* Ta2Co9Si (P-3m1): r2SCAN bulk modulus 233 GPa
* KLiLa5MoTc4O18 (P1), (001) surface: r2SCAN (remark: may be polar) surface energy γ 1.2 J/m2
* ZrO2 (P21/m), no spin: r2SCAN+rVV10 formation energy -3.8 eV per atom; vs experiment: ZrO2 (P21/c): formation enthalpy = -1097 kJ/mol (298 K, NIST-JANAF thermochemical tables)
* SrGe2VO6 (C2): spin-polarised G0W0 from HSE06 (with r2SCAN+U's spin-orbit coupling added) CBM spin splitting (G0W0+SOC, HSE06 starting point) 0.59 eV, G0W0(HSE06) quasiparticle gap including SOC 3.27 eV, HSE06+G0W0+SOC energy of the lowest empty d level relative to the conduction band minimum 0.00 eV
* Bi3SbTe6(001) surface (P21/m): r2SCAN+rVV10 surface energy γ 0.2 J/m2
* ZnIr2W2O10 (P42/mnm): B3LYP mean atomic volume 11 Å³/atom
* Sr2LaO3 (C2/m): r2SCAN net magnetization 0.0 Bohr magnetons per atom
* CoIrZn2 (I4/mmm): r2SCAN bulk modulus 181 GPa
* Mg2FeGaMo2O8 (Pmma): r2SCAN+U mean atomic volume 11 Å³/atom
* K3CaY3Te7 (R3m): r2SCAN+rVV10 theoretical E_g 0.6 eV
* InAlSnO4 (Pc): r2SCAN+rVV10 formation energy -2.2 eV per atom
* Ti3SbN3 (P4/mmm), no spin: r2SCAN volumetric mass density 5.75 g/cm^3, E_coh per atom 5.96 eV per atom, electronic DOS g(E_F) 0.296 per eV per atom